[hybrid DFT (HSE06)] Ni2MoSi3 (11-20) surface in R3m, no. 160, 3.7 Å thick film: average DOS within approximately ±0.2 eV of the Fermi level = 0.319 states/eV per atom
[DFT (r2SCAN)] PdBaO3 in C2/m, no. 12: modulus of rigidity (Hill average) = 28.01 GPa, E_Hill = 75.59 GPa, polycrystalline Poisson's ratio ν (Hill average) = 0.349, aggregate compressional wave velocity V_P = 4.320 km s⁻¹, aggregate shear-wave velocity V_S = 2.079 km s⁻¹, Debye temperature from elastic constants = 282.5 K
[SevenNet-0 (machine-learned potential)] Ta2LiNaS4 in P-3m1, no. 164: modulus of rigidity (Hill average) = 36.66 GPa, E_Hill = 95.19 GPa, second-order elastic constant C11 = 139.4 GPa, second-order elastic constant C12 = 64.07 GPa, second-order elastic constant C13 = 42.15 GPa, second-order elastic constant C33 = 134.5 GPa
[DFT (PBEsol)] Ge5Si in P21/m, (001) surface, 9.7 Å film, hydrogen-capped: ionisation energy = 4.43 eV
[DFT (r2SCAN)] Nb2HfGe, thin film exposing the (001) face, around 8 Å in thickness, indices relative to the ordered structure's axes, outermost Nb exchanged for Zr: electron work function = 4.00 eV
[r²SCAN+rVV10] Na4InBr5 in I4/m: E_f = -1.70 eV/atom
[PET-OMat-S (machine-learned potential)] In5GaP2As4 in P3m1, neutral As-on-P antisite (next to 3 Ga and 1 In), 48-atom cell, from the pure elements: formation energy E_f = -0.15 eV
[DFT (r2SCAN)] SnGeSi3 in R-3m, no. 166, Mg substituting for Sn, site fraction 1/6: substitution energy = 1.28 eV
[DFT (r2SCAN)] fcc cobalt: average DOS within approximately ±0.4 eV of the Fermi level = 0.742 states/eV per atom, spin polarization around the Fermi energy = -66.07 %, highest spin magnetic moment among all atomic sites = 1.874 Bohr magnetons; vs observed: Co (cubic close-packed (fcc), nanocrystalline, Fm-3m): ordered moment = 1.8 μB (film, 21.6 nm, for Co, 300 K, SQUID magnetometry)
[HSEsol] NiCuF6 in R-3, (11-20) surface, 4.9 Å film: highest spin magnetic moment among all atomic sites = 2.166 Bohr magnetons
[hybrid DFT (HSE06)] SnIn2Rh2 (100) surface in P4/mbm, no. 127, 3.5 Å thick film: average DOS within approximately ±0.2 eV of the Fermi level = 0.510 states/eV per atom
[HISS] MnCa2I6 in R-3, no. 148, atomically thin sheet, layer number N = 1: net magnetic moment μ = 0.56 μB per atom
[DFT (r2SCAN)] Y2CuAl7 in P4mm: average DOS within approximately ±0.4 eV of the Fermi level = 0.350 states/eV per atom
[MACE-MPA-0 (machine-learned potential)] AlGaMn in P42/mmc, no. 131, neutral Mn-on-Ga antisite, relative to the pure elements, supercell of 24 atoms: formation energy E_f = 1.11 eV
[optB88-vdW] VTaB4 (11-20) surface in P6/mmm, no. 191, 6.1 Å thick film (remark: doubtful: it includes the strain energy of another functional's geometry): surface energy γ = 2.91 J/m²
[mBEEF] Al3AgNi2 (110) surface in P4/mmm, no. 123, 10.2 Å thick film (remark: doubtful: it includes the strain energy of another functional's geometry): surface energy γ = 1.52 J/m²